Calculated properties

| compound | symmetry | case | theory | result | experimental value |
|---|---|---|---|---|---|
| InAg4Cd2Sn | R-3m | - | GGA-PBE | calculated band gap 0.00 eV | - |
| HfTi3S8 | P4/mmm | at 5 GPa | GGA-PBEsol | volume 17.1 Å³/atom | - |
| InGaAl2P4 | P3m1 | P3m1 order with 30% unlike pairs | GGA-PBEsol | formation energy -0.41 eV/atom | - |
| zirconium titanate | Cmmm | -0.8% biaxial strain in the (100) plane | GGA-PBEsol | calculated smallest direct gap 2.308 eV | unstrained ZrTiO4 (alloy, Pbcn): band gap 3.65 eV (diffuse reflectance at room temperature) |
| Ru7Co | P4/mmm | - | GGA-PBEsol | lattice constant a 5.277 Å; lattice constant c 3.729 Å; density 12.25 g/cm³; mean distance to the nearest neighbour 2.612 Å; shortest distance from Ru to its first shell of neighbours 2.592 Å; longest distance from Ru to its first shell of neighbours 2.685 Å | - |
| niobium(V) oxide | Pmmn | on the lattice of V2O5 | HSE06 | calculated smallest direct gap 3.869 eV | unstrained Nb2O5 (orthorhombic, Pbam): band gap 3.5 eV |
| La2Sc2PbSi | I4mm | - | r²SCAN | calculated band gap 0.00 eV | - |
| 3C-aluminum nitride | - | -0.75% uniaxial strain along [111] | PET-OMat-S (machine-learned potential) | volume 10.6 Å³/atom | unstrained AlN (P63mc): volume 10.43 Å³/atom (diffraction) |